Calculated properties

When SnGeTe2 (space group Cm) is calculated with r²SCAN+rVV10, the formation energy is -0.15 eV per atom.
When (NO2)BrF4 (space group C2/m, No. 12) is calculated with r²SCAN+D4, the formation energy is -0.74 eV per atom.
When rhodium diantimonide (space group Pa-3, No. 205) is calculated with r2SCAN, the formation energy is -0.36 eV per atom.
When AuCu3-type ThSn3 (space group Pm-3m) is calculated with PBEsol, the formation energy is -0.50 eV per atom.
When K2CoTlH6 (space group Fm-3m, No. 225) is calculated with PBE, the formation energy is -0.11 eV per atom.
When Hg3OCl (space group P-1, No. 2) is calculated with r²SCAN+rVV10, the formation energy is -0.42 eV per atom.
We ran r2SCAN on MgPuO4 (space group Cmmm, No. 65) and found that its formation energy is -2.77 eV per atom.
We ran r²SCAN+rVV10 on KZnPS4 (space group I222) and found that its formation energy is -0.84 eV per atom.
When CsSbAsF7 (space group P-1) is calculated with r2SCAN, the formation energy is -2.56 eV per atom.
When AgAuS (space group C2/m) is calculated with r2SCAN, the formation energy is -0.14 eV per atom.
We ran r²SCAN+rVV10 on GePBr7 (space group R3m, No. 160) and found that its formation energy is -0.50 eV per atom.
When scandium(III) selenide (space group C2/m, No. 12) is calculated with HSE06+D3, the formation energy is -1.99 eV per atom.
We ran r²SCAN+rVV10 on NaCu2S2 (space group R-3m, No. 166) and found that its formation energy is -0.57 eV per atom.
When NaAuSe (space group I4/mmm, No. 139) is calculated with r²SCAN+rVV10, the formation energy is -0.60 eV per atom.
We ran r²SCAN+rVV10 on Hg3Ga2S2Br4 (space group Pnnm, No. 58) and found that its formation energy is -0.65 eV per atom.
We ran r²SCAN+rVV10 on NbC2O4 (space group Cm) and found that its formation energy is -1.63 eV per atom.
When BiSBr (space group Pnma) is calculated with r²SCAN+rVV10, the formation energy is -0.64 eV per atom. As measured, BiSBr (Pnma) has a formation enthalpy of -168 kJ/mol (give or take 0.02, at 298 K, from decomposition pressures).
We ran HSE06 on 2H-LiNbS2 and found that its formation energy is -1.49 eV per atom.
When aluminum tetraoxycarbide (space group I-4, No. 82) is calculated with r2SCAN, the formation energy is -2.44 eV per atom. Experimentally, Al4CO4 (Cmc21) has a formation enthalpy of -2303 kJ/mol (powder, 298.15 K, vapour pressure measurements).
When LiBTe2 (space group I-42d) is calculated with r2SCAN, the formation energy is -0.27 eV per atom.
We ran r²SCAN+rVV10 on MgIn2Te3 (space group Immm) and found that its formation energy is -0.57 eV per atom.
We ran r2SCAN on K4CaZnO4 (space group I222) and found that its formation energy is -1.69 eV per atom.
We ran r²SCAN+rVV10 on LiOH (space group P213) and found that its formation energy is -1.60 eV per atom. Experimentally, LiOH (tetragonal, P4/nmm) has a formation enthalpy of -484.9 kJ/mol (298 K).
When LiCuZn2 (space group P4/mmm, No. 123) is calculated with r2SCAN, the formation energy is -0.14 eV per atom.
We ran r2SCAN on BaP (space group Fm-3m) and found that its formation energy is -0.79 eV per atom.
We ran r2SCAN on LiPtH (space group P-6m2, No. 187) and found that its formation energy is -0.47 eV per atom.
When Tl2Sb (space group Pnma, No. 62) is calculated with r2SCAN, the formation energy is -0.01 eV per atom.
We ran r²SCAN+rVV10 on ilmenite-type magnesium metagermanate and found that its formation energy is -2.41 eV per atom. In the lab, MgGeO3 (phase not stated) shows a formation enthalpy of -1208.3 kJ/mol, or -2.5046 eV/atom (298 K).
We ran r²SCAN+rVV10 on CaTlP (space group P4/nmm) and found that its formation energy is -0.76 eV per atom.
We ran r²SCAN+rVV10 on Hf4CN2S2 (space group P-3m1, No. 164) and found that its formation energy is -1.69 eV per atom.
When RaPdHg (space group P63/mmc, No. 194) is calculated with PBE, the formation energy is -0.51 eV per atom.
When cubic CsSnI3 (space group Pm-3m) is calculated with r²SCAN+rVV10, the formation energy is -1.04 eV per atom.